DFT results

At the AM05 level, cubic Pt3Au (Pm-3m) shows an elastic stiffness constant C44 of 92.68 GPa, a Poisson's ratio from the Hill-averaged bulk and shear moduli of 0.384, a polycrystalline longitudinal sound velocity of 3.979 km s⁻¹, a S-wave velocity of the polycrystalline material of 1.729 km s⁻¹ and a Debye temperature from elastic constants of 233.3 K. According to PET-OMAD-S+D3(BJ) (machine-learned potential), wurtzite AlSb has an elastic stiffness constant C44 of 23.55 GPa, a Poisson's ratio from the Hill-averaged bulk and shear moduli of 0.284, a Vickers hardness (empirical model) of 4.154 GPa, a polycrystalline longitudinal sound velocity of 4.561 km s⁻¹, a S-wave velocity of the polycrystalline material of 2.504 km s⁻¹ and a Debye temperature from elastic constants of 273.2 K. In experiments on AlSb (F-43m), the Knoop hardness is 4 GPa, the longitudinal speed of sound is 4.91 km/s, the transverse speed of sound is 2.84 km/s and the Debye temperature is 292 K (referred to 0 K). In experiments on AlSb (zincblende, F-43m), the Poisson's ratio is 0.33. At the MACE-MPA-0 (machine-learned potential) level, rhombohedral NaAuC2N2 (R-3) shows an elastic stiffness constant C44 of 7.37 GPa, a Poisson's ratio from the Hill-averaged bulk and shear moduli of 0.348, a polycrystalline longitudinal sound velocity of 3.049 km s⁻¹, a S-wave velocity of the polycrystalline material of 1.472 km s⁻¹ and a Debye temperature from elastic constants of 186.2 K. At the MACE-MPA-0 (machine-learned potential) level, hexagonal CoCu3 (P-6m2) shows an elastic stiffness constant C44 of 41.45 GPa, a Poisson's ratio from the Hill-averaged bulk and shear moduli of 0.344, a polycrystalline longitudinal sound velocity of 4.875 km s⁻¹, a S-wave velocity of the polycrystalline material of 2.374 km s⁻¹ and a Debye temperature from elastic constants of 349.8 K. At the SevenNet-0 (machine-learned potential) level, rhombohedral NbSi6C7 (R3m) shows an elastic stiffness constant C44 of 82.84 GPa. According to MACE-MPA-0 (machine-learned potential), tetragonal FePtNi2 (P4mm) has an elastic stiffness constant C44 of 122.6 GPa, a Poisson's ratio from the Hill-averaged bulk and shear moduli of 0.309, a polycrystalline longitudinal sound velocity of 5.250 km s⁻¹, a S-wave velocity of the polycrystalline material of 2.760 km s⁻¹ and a Debye temperature from elastic constants of 394.8 K. According to Stillinger-Weber (force field), Cd5HgS3Te3 (P3m1) has an elastic stiffness constant C44 of 23.30 GPa, a Poisson's ratio from the Hill-averaged bulk and shear moduli of 0.291, a polycrystalline longitudinal sound velocity of 3.727 km s⁻¹, a S-wave velocity of the polycrystalline material of 2.023 km s⁻¹ and a Debye temperature from elastic constants of 218.3 K. At the PBEsol level, cubic ScTe (Fm-3m) shows an elastic stiffness constant C44 of 14.69 GPa. According to SevenNet-l3i5+D3(BJ) (machine-learned potential), trigonal ScInGa2O6 (P-3m1) has an elastic stiffness constant C44 of 94.61 GPa, a Poisson's ratio from the Hill-averaged bulk and shear moduli of 0.315, a polycrystalline longitudinal sound velocity of 6.973 km s⁻¹, a S-wave velocity of the polycrystalline material of 3.627 km s⁻¹ and a Debye temperature from elastic constants of 536.3 K. According to PET-MAD-S 1.6 (machine-learned potential), trigonal SrHfBr2 (P-3m1) has an elastic stiffness constant C44 of 24.00 GPa, a Poisson's ratio from the Hill-averaged bulk and shear moduli of 0.185, a polycrystalline longitudinal sound velocity of 3.228 km s⁻¹, a S-wave velocity of the polycrystalline material of 2.007 km s⁻¹ and a Debye temperature from elastic constants of 226.0 K. According to PBEsol, Cu (Fm-3m) has an elastic stiffness constant C44 of 92.08 GPa, a Poisson's ratio from the Hill-averaged bulk and shear moduli of 0.341, a polycrystalline longitudinal sound velocity of 5.121 km s⁻¹, a S-wave velocity of the polycrystalline material of 2.514 km s⁻¹ and a Debye temperature from elastic constants of 374.1 K. In the lab, Cu (Fm-3m) shows a C44 of 75.7 GPa (fcc), a Poisson's ratio of 0.35 (annealed), a longitudinal speed of sound of 4.76 km/s (293 K, ultrasonic), a transverse speed of sound of 2.26 km/s (293 K, isotropic solid) and a Debye temperature of 315 K (3-layer polytype, calorimetric, Debye curve matched to heat capacity at half of 3R). At the PET-OMat-S (machine-learned potential) level, ZnSiN2 (P3m1) shows an elastic stiffness constant C44 of 72.79 GPa, a Poisson's ratio from the Hill-averaged bulk and shear moduli of 0.265, a polycrystalline longitudinal sound velocity of 7.756 km s⁻¹, a S-wave velocity of the polycrystalline material of 4.384 km s⁻¹ and a Debye temperature from elastic constants of 657.3 K. According to PET-OMat-S (machine-learned potential), trigonal La2Au2MgSn (P3m1) has an elastic stiffness constant C44 of 23.07 GPa, a Poisson's ratio from the Hill-averaged bulk and shear moduli of 0.381, a polycrystalline longitudinal sound velocity of 3.000 km s⁻¹, a S-wave velocity of the polycrystalline material of 1.316 km s⁻¹ and a Debye temperature from elastic constants of 147.9 K. At the PET-OMAD-S (machine-learned potential) level, GaInAsSb (R3m) shows an elastic stiffness constant C44 of 22.12 GPa, a Poisson's ratio from the Hill-averaged bulk and shear moduli of 0.293, a Vickers hardness (empirical model) of 3.411 GPa, a polycrystalline longitudinal sound velocity of 3.735 km s⁻¹, a S-wave velocity of the polycrystalline material of 2.020 km s⁻¹ and a Debye temperature from elastic constants of 219.5 K. At the SevenNet-l3i5 (machine-learned potential) level, hexagonal Mg2AuAgZn2 (P-6m2) shows an elastic stiffness constant C44 of 5.79 GPa, a Poisson's ratio from the Hill-averaged bulk and shear moduli of 0.424, a polycrystalline longitudinal sound velocity of 3.248 km s⁻¹, a S-wave velocity of the polycrystalline material of 1.177 km s⁻¹ and a Debye temperature from elastic constants of 152.0 K. At the SevenNet-l3i5 (machine-learned potential) level, trigonal MnVAsBi (P3m1) shows an elastic stiffness constant C44 of 36.43 GPa, a Poisson's ratio from the Hill-averaged bulk and shear moduli of 0.390, a polycrystalline longitudinal sound velocity of 3.599 km s⁻¹, a S-wave velocity of the polycrystalline material of 1.526 km s⁻¹ and a Debye temperature from elastic constants of 190.6 K. According to RPBE, Fe (Fm-3m) (remark: doubtful) has an elastic stiffness constant C44 of 229.8 GPa, a Poisson's ratio from the Hill-averaged bulk and shear moduli of 0.241, a polycrystalline longitudinal sound velocity of 7.450 km s⁻¹, a S-wave velocity of the polycrystalline material of 4.354 km s⁻¹ and a Debye temperature from elastic constants of 654.5 K. Experiment gives Fe (Im-3m) a Poisson's ratio of 0.279 (polycrystal), a longitudinal speed of sound of 5.85 km/s (293 K, isotropic solid), a transverse speed of sound of 3.23 km/s (293 K, isotropic solid) and a Debye temperature of 453 K (calorimetric, fit to whole heat capacity curve). According to PBE, fcc Ru has an elastic stiffness constant C44 of 249.0 GPa, a Poisson's ratio from the Hill-averaged bulk and shear moduli of 0.246, a polycrystalline longitudinal sound velocity of 6.832 km s⁻¹, a S-wave velocity of the polycrystalline material of 3.965 km s⁻¹ and a Debye temperature from elastic constants of 545.4 K. When Ru (A3, P63/mmc) is measured, the Debye temperature is 580 K. When Ru (P63/mmc) is measured, the transverse speed of sound is 3.93 km/s (single crystal, 295 K). When Ru (hcp, P63/mmc) is measured, the Poisson's ratio is 0.25 (298 K, annealed) and the longitudinal speed of sound is 6530 m/s (293 K). At the PBE level, L12 NbIr3 (on the lattice of ZrIr3) shows an elastic stiffness constant C44 of 210.5 GPa, a Poisson's ratio from the Hill-averaged bulk and shear moduli of 0.217, a polycrystalline longitudinal sound velocity of 5.287 km s⁻¹, a S-wave velocity of the polycrystalline material of 3.180 km s⁻¹ and a Debye temperature from elastic constants of 417.9 K. According to LDA, B2 ScAg (Pm-3m) has an elastic stiffness constant C44 of 50.92 GPa, a Poisson's ratio from the Hill-averaged bulk and shear moduli of 0.346, a polycrystalline longitudinal sound velocity of 4.678 km s⁻¹, a S-wave velocity of the polycrystalline material of 2.272 km s⁻¹ and a Debye temperature from elastic constants of 287.0 K. According to MACE-MPA-0 (machine-learned potential), Ta3Mn3Sn2 (P-6m2) has an elastic stiffness constant C44 of 26.11 GPa, a Poisson's ratio from the Hill-averaged bulk and shear moduli of 0.357, a polycrystalline longitudinal sound velocity of 3.660 km s⁻¹, a S-wave velocity of the polycrystalline material of 1.726 km s⁻¹ and a Debye temperature from elastic constants of 223.8 K. At the PBE level, trigonal Hg2ZnS3 (P3m1) (on the lattice of Cd2ZnS3) (remark: doubtful: the k-mesh, or the interpolation on it, may be too coarse) shows an elastic stiffness constant C44 of 16.38 GPa, a Poisson's ratio from the Hill-averaged bulk and shear moduli of 0.366, a polycrystalline longitudinal sound velocity of 3.597 km s⁻¹, a S-wave velocity of the polycrystalline material of 1.653 km s⁻¹ and a Debye temperature from elastic constants of 192.1 K. At the PBEsol level, face-centered cubic Hf shows an elastic stiffness constant C44 of 66.37 GPa, a Poisson's ratio from the Hill-averaged bulk and shear moduli of 0.311, a polycrystalline longitudinal sound velocity of 3.539 km s⁻¹, a S-wave velocity of the polycrystalline material of 1.855 km s⁻¹ and a Debye temperature from elastic constants of 222.3 K. Experimentally, Hf (P63/mmc) has a longitudinal speed of sound of 3.84 km/s (polycrystal). Experimentally, Hf (hcp (α), P63/mmc) has a Debye temperature of 256 K (0 K). Experimentally, Hf (hcp, P63/mmc) has a Poisson's ratio of 0.26 (298 K) and a transverse speed of sound of 2000 m/s. At the PBE level, rhombohedral ZnHgSTe (R3m) (remark: doubtful) shows an elastic stiffness constant C44 of 15.53 GPa, a Poisson's ratio from the Hill-averaged bulk and shear moduli of 0.325, a polycrystalline longitudinal sound velocity of 3.359 km s⁻¹, a S-wave velocity of the polycrystalline material of 1.709 km s⁻¹ and a Debye temperature from elastic constants of 186.8 K.